First-principles data

compound & symmetry & case & theory & mean atomic volume [A^3/atom] & observed \\
\hline
Sr3Sc2Ag2O5Se2 & I4/mmm & - & r2SCAN+D3(BJ) & 16.8 & - \\
CsBrF6 & R-3m & +0.75% biaxial strain in the (11-20) plane & r2SCAN+D4 & 18.6 & unstrained CsBrF6 (R-3): volume = 17.48 Å³/atom (diffraction) \\
Ag2HgSiS2Se2 & Fmm2 & - & r2SCAN & 24.1 & - \\
HfMnAu4 & No. 12 & - & PET-OMat-S (machine-learned potential) & 17.8 & - \\
K2CaCdSb2 & No. 115 & - & HISS & 35.0 & - \\
ordered Ga0.25Al0.75As0.5Sb0.5 & No. 156 & - & PET-OMat-S (machine-learned potential) & 26.9 & - \\
InGa5NP4As & No. 146 & - & MACE-MPA-0+D3(BJ) (machine-learned potential) & 19.7 & - \\
Sc2Au3Ag & No. 99 & - & r2SCAN & 18.4 & - \\